Calculated properties

* triclinic Cs4Te3SeS2(101) surface (P1, #1): r2SCAN+rVV10 surface energy 0.25 J/m²
* rhombohedral lutetium chloride (R-3c, #167): DFT-r2SCAN volume 27.1 Å³ per atom
* Hf2CoCuSn2 (I-42d): DFT-r2SCAN density 10.44 g/cm³, energy above competing phases -70 meV/atom, cohesive energy 5.09 eV/atom
* orthorhombic LaMg3Sb3 (Pnma, #62): HSEsol calculated band gap 0.56 eV
* CuGa (R3): DFT-r2SCAN calculated band gap 0.00 eV
* Co8Pt (I4/mmm): DFT-r2SCAN volume 11.4 Å³ per atom
* hexagonal LaPdSb (P6_3mc, #186): DFT-r2SCAN density 7.96 g/cm³, cohesive energy 4.79 eV/atom, states at Fermi level 0.138 per eV per atom
* SnSe (Cmc21), (010) surface: DFT-r2SCAN ionization potential 4.73 eV [experiment: SnSe (orthorhombic (GeS-type, Pnma)): ionisation energy 4.92 eV ((100) face, XPS secondary cut-off)]